According to GGA-PBE, MnTi<sub>2</sub>C<sub>2</sub> (space group P4/mbm) has an E<sub>form</sub> of -0.50 eV/atom.
At the PET-MAD-S 1.6 (machine-learned potential) level, TaGa3 (space group I4/mmm) shows a volume of 15.5 Å³/atom. As measured, it has a volume of 16.05 Å³/atom (diffraction).
According to GGA-PBEsol, ThB6 (space group Pm-3m) (+0.8% biaxial strain in the (001) plane) has a volume of 9.9 Å³/atom. As measured, unstrained ThB6 (Pm-3m) has a volume of 9.94 Å³/atom (diffraction).
At the r2SCAN meta-GGA level, Cs<sub>2</sub>Ge<sub>2</sub>Br<sub>3</sub>I<sub>3</sub> (space group Pmmm) (at 1.5 gigapascals) shows a theoretical minimum vertical band gap of 0.326 eV.